PBE+D3(BJ) predicts that yttrium chloride (C2/m) has a volume of 29.5 Å³/atom. In experiments on YCl3 (C2/m), the volume is 31.05 Å³/atom (diffraction).
HSE06@PBE gives Al1 As1 Ga2 P2 (P3m1) a theoretical energy band gap of 2.16 eV.
DFT (PBE) gives gallium phosphide a length of lattice vector a of 5.506 Å, a ρ of 4.007 g/cm3, a mean NN distance of 2.384 Å and an average distance d_avg from P to the 4 nearest atoms of 2.384 Å. In the lab, it shows a = 5.45 Å (300 K) and a density of 4130 kg/m³ (cubic -43m).
MACE-MPA-0 (machine-learned potential) gives a neutral Si-on-Zr antisite (Si(Zr)) (8-fold site) in Hf1 O8 Si1 Zr2 (I-4) (24-atom supercell, referenced to the pure elements) a ΔE_f of 6.01 eV.
DFT (PBE) gives the (10-10) surface plane of NiAs-type nickel bismuthide (14.5 Å thick) a surface energy per unit area of 0.66 J m-2.
MACE-MPA-0 (machine-learned potential) predicts that Ge1 La1 O8 Si1 Ta1 (I-4m2) has a volume of 12.6 Å³/atom.
optB86b-vdW gives a neutral Zn-on-Al antisite (Zn(Al)) in Al1 Zn1 (R-3m) (50-atom cell, Zn-rich growth conditions) (remark: doubtful: it includes the strain energy of another functional's geometry) a ΔE_f of 0.11 eV.
DFT (PBE) gives a neutral O vacancy defect (Vac(O)) (next to 3 La, 3 Lu and 6 O) in La2 Lu2 O9 Y2 (P3m1) (45-atom supercell, referenced to the pure elements) a ΔE_f of 6.08 eV.
DFT (PBE) gives a neutral Se-on-Zn antisite in Li2ZnOSe (P4/mmm) (40-atom cell, from the pure elements) a ΔE_f of 2.65 eV.
r2SCAN meta-GGA predicts that In substituting for Si (next to 3 Ge, 2 Si and 5 W) in W3GeSi5 (Fmm2) (1 in 15) has a D(E) averaged from about 0.4 eV below to about 0.4 eV above E_F of 0.167 states/eV per atom.
HSE06@PBE predicts that the (110) surface plane of zinc-blende Si0.5Ge0.5 (d_slab = 5.9 Å, hydrogen termination) has an E_vac − E_CBM of 2.92 eV.
DFT (PBE) predicts that the (0001) surface plane of Mo3 Na1 Se3 (P63/m) (8.9 Å thick) (remark: doubtful: it includes the strain energy of another functional's geometry) has a surface energy per unit area of 0.95 J m-2.
HSE06 hybrid DFT gives a sheet of Pt4Tl2Bi3I3 (Cm) (2 layers) a theoretical direct gap E_g,dir of 1.248 eV.
DFT (PBEsol) gives Ru substituting for Ti in a sheet of TiBr3 (1 in 8) an energy of substitution of 3.22 eV.
DFT (PBEsol) gives the (10-11) surface plane of A-type lutetium oxide (8.1 Å thick) an E_vac − E_CBM of 2.18 eV. In the lab, Lu2O3 (Ia-3) shows an electron affinity of 2 eV.
DFT (PBEsol) gives the (110) surface of Cu4Zn (I4/m) (12.3 Å film) (remark: doubtful: it includes the strain energy of another functional's geometry) a surface energy per unit area of 1.92 J m-2.
DFT (PBEsol) predicts that β-silicon nitride has a length of lattice vector a of 7.628 Å, a c-axis length of 2.912 Å, a ρ of 3.176 g/cm3, a mean NN distance of 1.737 Å and an average distance d_avg from Si to the 4 nearest atoms of 1.739 Å. Experiment gives it a = 7.608, c = 2.911 Å (β (hP14)) and a density of 3.2 g/cm³ (β, whisker).
DFT (PBE) predicts that CdInAlO4 (R3m) has a length of lattice vector a of 3.362 Å and a c-axis length of 27.27 Å.
rVV10 gives a 2D slab of boron nitride (P-6m2) (3-layer) a cleavage energy E_cl of 0.46 J m-2.
DFT (PBE) gives Cd2Hg2MgZn3Se8 (Cm) a theoretical energy band gap of 0.42 eV.
DFT (PBEsol) gives TiCrO4 (Pmn21) a heat of formation of -2.48 eV per atom.
DFT-LDA gives Mg2CdZnS3O (Pm) a m_h* (harmonic average over directions) of 0.589 m0 and a ΔE_mix vs. Pm Mg2CdZnO4 and Pm Mg2CdZnS4 of 31.97 meV per atom.
r2SCAN meta-GGA predicts that the (100) surface plane of O5 Ta1 V1 (Pmn21) (5.6 Å thick) has a theoretical direct gap E_g,dir of 2.135 eV.
HSE06@PBE predicts that a 2D slab of Ge2 Sb2 Se5 (P-3m1) (layer count 1) has an E_vac − E_CBM of 4.51 eV.